DFT results

Within r2SCAN meta-GGA, BaW2O6 (P-31m) is found to have a volume of 15.5 Å³/atom.
Hf3V3Nb2Co4 (I4/mmm) was studied in DFT (PBEsol), where its volume equals 14.6 Å³/atom.
SrIrRh2In4 (C2/m) was studied in HSE06 hybrid DFT, where its volume equals 21.5 Å³/atom.
Within rev-vdW-DF2, HfSn2S2TeSe3 (Cm) is found to have a volume of 26.0 Å³/atom.
Within r2SCAN meta-GGA, Au4Ag4GaSn (C2) is found to have a volume of 17.9 Å³/atom.
MnNi3 (R-3m) was studied in r2SCAN meta-GGA (remark: doubtful), where its volume equals 11.2 Å³/atom. In experiments on MnNi3 (Pm-3m), the volume is 11.60 Å³/atom (diffraction).
Within MACE-MPA-0+D3(BJ) (machine-learned potential), CaHgO2 (C2/m) is found to have a volume of 17.4 Å³/atom.
MnFe3 (P4/mmm) was studied in MEAM (force field), where its volume equals 11.8 Å³/atom.
Be2SbN3 (Cmc21) was studied in r2SCAN meta-GGA, where its volume equals 9.7 Å³/atom.
Within BEEF-vdW, SrPtSn3 (Fmm2) is found to have a volume of 27.7 Å³/atom.
PdCu (R-3m) was studied in MACE-MPA-0 (machine-learned potential), where its volume equals 13.9 Å³/atom. Measurements on PdCu (Pm-3m) find a volume of 13.34 Å³/atom (diffraction).
CaAu2Si2 (I4/mmm) was studied in PET-OMat-S (machine-learned potential), where its volume equals 19.4 Å³/atom. Measurements on it find a volume of 18.70 Å³/atom (diffraction).
Within r2SCAN meta-GGA, ZrCuGa (Pnma) is found to have a volume of 16.4 Å³/atom.
Within MACE-MPA-0 (machine-learned potential), TaNbP4 (P-1) is found to have a volume of 15.9 Å³/atom.
Within PET-MAD-S 1.6 (machine-learned potential), SrLa4Ag5 (P4/mmm) is found to have a volume of 27.8 Å³/atom.
Sc4CSeS (Imma) was studied in DFT (PBEsol), where its volume equals 19.0 Å³/atom.
Within r²SCAN+SOC, Pd4Au4Bi (I4/mmm) is found to have a volume of 17.1 Å³/atom.
Ta5Al (P2/m) was studied in r2SCAN meta-GGA, where its volume equals 17.7 Å³/atom.
ordered In0.2Ga0.8Sb (I-4) was studied in MACE-MPA-0 (machine-learned potential), where its volume equals 31.0 Å³/atom.
Nb6Ag3Hg (Amm2) was studied in PET-MAD-S 1.6 (machine-learned potential), where its volume equals 18.1 Å³/atom.
InGa3Al4Sb7As (P1) was studied in PET-OMAD-S (machine-learned potential), where its volume equals 28.7 Å³/atom.
BaSrV4Mo2O16 (C2/m) was studied in SevenNet-0 (machine-learned potential), where its volume equals 16.5 Å³/atom.
Within DFT (PBEsol), Y6Co3PdAu2C3 (C2/m) is found to have a volume of 17.4 Å³/atom.
TaV4Ga3 (Immm) was studied in r2SCAN meta-GGA, where its volume equals 14.3 Å³/atom.
YAgSeTe (C2/m) was studied in r2SCAN meta-GGA, where its volume equals 27.3 Å³/atom.
Within r²SCAN-L, Ag2CdSnSe4 (Fmm2) is found to have a volume of 28.5 Å³/atom.
Within SevenNet-0 (machine-learned potential), Sc4TiO4Se4 (C2/m) is found to have a volume of 16.8 Å³/atom.
Pd4CuAgSn8 (C2/m) was studied in DFT (PBEsol), where its volume equals 21.0 Å³/atom.
Within HSE06 hybrid DFT, Pb2SnSSe2 (I4/mmm) is found to have a volume of 27.9 Å³/atom.
PtCo3Ni (Cm) was studied in DFT (PBEsol), where its volume equals 11.6 Å³/atom.
La4YAl3O12 (P-1) was studied in r2SCAN meta-GGA, where its volume equals 12.0 Å³/atom.
ordered Na0.25Li0.75S (C222) was studied in optB88-vdW, where its volume equals 23.2 Å³/atom.